Computed values

Formula & Space group & Case & Functional & Result & experiment \\
\hline
GdOBr (gadolinium oxybromide) & P4/nmm & - & HSE06 hybrid DFT & maximum site-projected spin moment 6.848 Bohr magnetons & - \\
SSeTa & P$\bar{6}$m2 & - & PBE+D3(BJ) & ΔH$_{f}$ -0.98 eV per atom & - \\
Au$_{3}$Ni$_{5}$ & I4/mmm & - & r2SCAN meta-GGA & magnetic moment 0.41 Bohr magnetons per atom & - \\
As$_{2}$GaIn$_{2}$P & Imm2 & +1.5% (100) biaxial strain & MACE-MPA-0 (machine-learned potential) & min. optical phonon freq. at Γ (imag. as negative) 57.59 cm^-1 & - \\
WRuO4 & Cmmm & -2.25% biaxial strain in the (100) plane & DFT (PBEsol) & distance from oxygen to the furthest atom in its first coordination sphere 2.008 Å; lattice strain Δd/d$_{0}$ of the (100) planes 0.833 % & - \\
PbHgSTe & P3m1 & - & DFT (PBE) & calculated band gap E$_{g}$ 0.17 eV & - \\
TaVO4 & Cmmm & spins ferromagnetic & DFT (PBE) & magnetic moment 0.33 Bohr magnetons per atom & - \\
Pt$_{2}$Se$_{4}$Te$_{2}$V & C2/m & - & DFT (PBE) & magnetic moment 0.18 Bohr magnetons per atom & - \\
NbSe$_{2}$Te$_{2}$W & P3m1 & - & optB88-vdW & density of states within about 0.2 eV of the Fermi energy 0.563 states/eV per atom; VRH shear modulus G 20.84 GPa; Young's modulus (Voigt–Reuss–Hill average) 53.33 GPa; C$_{11}$ 128.3 GPa; C$_{12}$ 36.05 GPa; C$_{13}$ 11.04 GPa & - \\
Co$_{2}$Fe$_{3}$Pd & P4/mmm & - & PET-OMat-S (machine-learned potential) & VRH shear modulus G 68.65 GPa; Young's modulus (Voigt–Reuss–Hill average) 181.9 GPa; C$_{11}$ 231.9 GPa; C$_{12}$ 126.8 GPa; C$_{13}$ 152.3 GPa; C$_{33}$ 239.0 GPa & - \\
NaY2FeO6 & R-3 & - & DFT (PBEsol) & maximum site-projected spin moment 2.374 Bohr magnetons & - \\
ordered Zn$_{0.5}$Hg$_{0.5}$S & R$\bar{3}$m & - & r2SCAN+rVV10+SOC & density of states within about 0.2 eV of the Fermi energy 0.217 states/eV per atom; mean carrier speed at the Fermi energy 4.116 10⁵ m/s & - \\
GeO$_{8}$Ti$_{3}$ & Cmmm & - & DFT (PBE) & hole effective mass m$_{h}$* harmonically averaged over directions 2.143 m₀ & - \\
Bi$_{4}$Ca$_{2}$HfMn & P$\bar{4}$m2 & - & DFT (PBEsol) & unit cell dimension a 4.408 Å; length of lattice vector c 11.07 Å; mass density 8.873 g/cm³; average nearest-neighbor distance 3.052 Å & - \\
GeHf$_{2}$Si$_{4}$Ti & Pm & uniaxial [010] strain of +1.2% & DFT (PBE) & unit cell dimension a 5.284 Å; b-axis length 3.638 Å; length of lattice vector c 7.055 Å; mass density 7.222 g/cm³; average nearest-neighbor distance 2.516 Å; minimum distance from Hf to its nearest neighbors 2.706 Å & - \\
GeHfRh & P$\bar{6}$2m & +3% (10$\bar{1}$0) biaxial strain & r2SCAN meta-GGA & length of lattice vector c 4.031 Å; mass density 11.67 g/cm³; average nearest-neighbor distance 2.606 Å; minimum distance from Hf to its nearest neighbors 2.782 Å; distance from hafnium to the furthest atom in its first coordination sphere 3.472 Å; lattice strain Δd/d$_{0}$ of the (10$\bar{1}$0) planes -2.629 % & unstrained GeHfRh (P-62m): a = 6.591, c = 3.882 Å (X-ray powder diffraction) \\